formula	symmetry	case	method	remark	result	observed
LaFe2Ge2	I4/mmm	-	HSE06 hybrid DFT	-	DOS near EF (about ±0.2 eV) 0.310 states/eV per atom	-
NiAg2Cu3	P2/m	-	TM	doubtful: the cell isn't fully relaxed	DOS near EF (about ±0.2 eV) 0.419 states/eV per atom	-
ZrS	P4/nmm	+2% biaxial strain in the (001) plane, other dimensions held	HSE03	doubtful	DOS near EF (about ±0.2 eV) 0.582 states/eV per atom; mean Fermi velocity ⟨vF⟩ 5.301 10⁵ m/s	-
CGeSi3	R3m	-	HSE06 hybrid DFT	-	DOS near EF (about ±0.2 eV) 0.057 states/eV per atom	-
VAu4	I4/m	-	BEEF-vdW	not the ground state	DOS near EF (about ±0.2 eV) 0.986 states/eV per atom; DOS spin polarization near EF 63.61 %; maximum local spin moment 2.243 Bohr magnetons	ordered moment = 1 μB (for V, pulsed-field magnetization)
PtAg2CuAl4	P3m1	-	vdW-DF3-opt2	-	DOS near EF (about ±0.2 eV) 0.183 states/eV per atom	-
Ge5Si2C	Cmm2	at 12 gigapascals	AM05	-	DOS near EF (about ±0.2 eV) 0.059 states/eV per atom	-
NiRu2Al3	P-3m1	-	M11-L	-	DOS near EF (about ±0.2 eV) 0.223 states/eV per atom	-
Sc2CoIn	P4/mmm	(100)-plane biaxial strain: -1.5%, cell clamped out of plane	HSE06 hybrid DFT	-	DOS near EF (about ±0.2 eV) 0.361 states/eV per atom; DOS spin polarization near EF -4.04 %; maximum local spin moment 1.802 Bohr magnetons; strain energy 5.011 meV/atom; average in-plane stress (σxx + σyy)/2 (tensile > 0) -2.914 GPa	-
Hf2Cu3Ga	R-3m	-	DFT-LDA	-	DOS near EF (about ±0.2 eV) 1.404 states/eV per atom; maximum local spin moment 0.001 Bohr magnetons	-
HfGe3Zr4N2	Fmmm	-	r2SCAN+SOC	-	DOS near EF (about ±0.2 eV) 0.653 states/eV per atom	-
Zr2LiS4	P2/m	-	HSE06 hybrid DFT	-	DOS near EF (about ±0.2 eV) 0.294 states/eV per atom	-